Simulation summary

baddeleyite-type ScOF
functional: r2SCAN
lattice parameter a: 5.184 Å
cell length b: 5.159 Å
lattice constant c: 5.252 Å
crystallographic density Dx: 3.837 g/cm³
nearest-neighbor distance averaged over all atoms: 2.094 Å
β angle of the conventional unit cell: 99.81 °
measured: a = 5.167, b = 5.147, c = 5.248 Å (experimental cell quoted from Mater. Res. Bull. 14, on the paper's own axes)